First-principles data

* rutile-type zirconium(IV) oxide in P4$_{2}$/mnm, +2.4% biaxial strain in the (001) plane: HSE06 hybrid DFT theoretical bandgap 5.14 eV [lab value: ZrO2 (phase not stated): band gap = 5.8 eV (gate oxide)]
* GeHfCSn in P3m1: PET-OMat-S (machine-learned potential) volume 19.9 Å³/atom
* PbSi3C2Ge2 in Cmm2, at 5 GPa: DFT (PBE) DOS within ~0.2 eV of E$_{F}$ 0.282 states/eV per atom
* MgCuPI in R3m: DFT-LDA volume 21.9 Å³/atom
* CdO in F-43m, +1.5% biaxial strain in the (001) plane: LAK volume 17.3 Å³/atom [lab value: unstrained CdO (Fm-3m): volume = 12.94 Å³/atom (diffraction)]
* SrGa2Se4 in Cccm: vdW-DF-cx (remark: doubtful) hole effective mass (harmonic mean over directions) 0.668 m_e
* Au$_{2}$BiGaO$_{4}$ in P$\bar{3}$m1: MACE-MPA-0 (machine-learned potential) heat of formation -0.94 eV atom⁻¹
* ordered Sn$_{0.25}$Si$_{0.25}$Ge$_{0.5}$ in P$\bar{4}$m2: GFN1-xTB (tight binding) (remark: without LO-TO splitting) highest Γ-point phonon frequency 331 1/cm
* Mg$_{2}$TiGeO$_{6}$ in R3, +3.6% biaxial strain in the (0001) plane, other dimensions held: RPBE (remark: doubtful) electron effective mass 1.12 m_e
* cadmium(II) selenide (CdSe) in P6$_{3}$/mmc: PET-OMAD-S (machine-learned potential) bulk elastic modulus 69 GPa [lab value: CdSe (P63mc): bulk modulus = 53.4 GPa]
* ordered WS$_{1.5}$Se$_{0.5}$ in P$\bar{3}$m1, +2.4% biaxial strain in the (0001) plane: PBE+D3(BJ) length of lattice vector a 3.260 Å, lattice constant c 24.43 Å, mass density 8.016 g/cm³, mean nearest-neighbour (NN) spacing 2.446 Å, shortest Se nearest-neighbour distance 2.537 Å, distance from Se to its farthest first-shell neighbor 2.537 Å
* HfPtS$_{4}$ in P2/m: MACE-MPA-0+D3(BJ) (machine-learned potential) volume 19.9 Å³/atom
* AlBNAs in P-6m2: PBEsol+D3(BJ) electron effective mass 0.16 m_e
* LiV$_{2}$O$_{5}$ in Pnma: CHGNet 0.3.0 (machine-learned potential) volume 12.2 Å³/atom [lab value: volume = 11.66 Å³/atom (diffraction)]
* KRbInNaCl6 in F-43m, on the lattice of KRbInCuCl6: r2SCANh theoretical E$_{g}$^dir 4.893 eV
* ordered InTe$_{0.5}$Se$_{0.25}$S$_{0.25}$ in Fmm2, at 2 GPa: DFT (PBEsol) distance from In to its farthest first-shell neighbor 3.447 Å, volume change -7.351 %
* AlB3N2P2, sheet, -1.5% biaxial strain in its plane: DFT (PBEsol) (remark: doubtful) ionization potential (IP) 5.07 eV
* Sr$_{2}$LaNbO$_{6}$ in Pmm2: DFT-LDA electron effective mass 0.54 m_e
* ordered Ta$_{0.75}$Nb$_{0.25}$NO in Cm, -3% biaxial strain in the (100) plane: DFT (PBE) theoretical E$_{g}$^dir 2.173 eV
* SiGe in R-3m: DFT (PBE) length of lattice vector a 3.967 Å, lattice constant c 19.45 Å, mass density 3.785 g/cm³, mean nearest-neighbour (NN) spacing 2.420 Å, minimum nearest-neighbour distance for Si 2.409 Å
* In$_{3}$BN$_{4}$ in Pm: r2SCAN meta-GGA average B-site bond length (4 nearest neighbors) 1.756 Å
* ordered Si$_{1.5}$Ge$_{1.5}$N$_{4}$ in Pm: PBE0@PBE theoretical bandgap 5.30 eV
* ordered In$_{1.5}$Al$_{0.5}$O$_{3}$ in R3: revPBE electron effective mass 0.20 m_e
* ordered PtSi$_{0.25}$Ge$_{0.75}$ in Pm, +3% biaxial strain in the (100) plane: r2SCAN meta-GGA length of lattice vector a 5.584 Å, b 3.782 Å, lattice constant c 6.284 Å, mass density 12.84 g/cm³, mean nearest-neighbour (NN) spacing 2.464 Å, shortest Pt nearest-neighbour distance 2.387 Å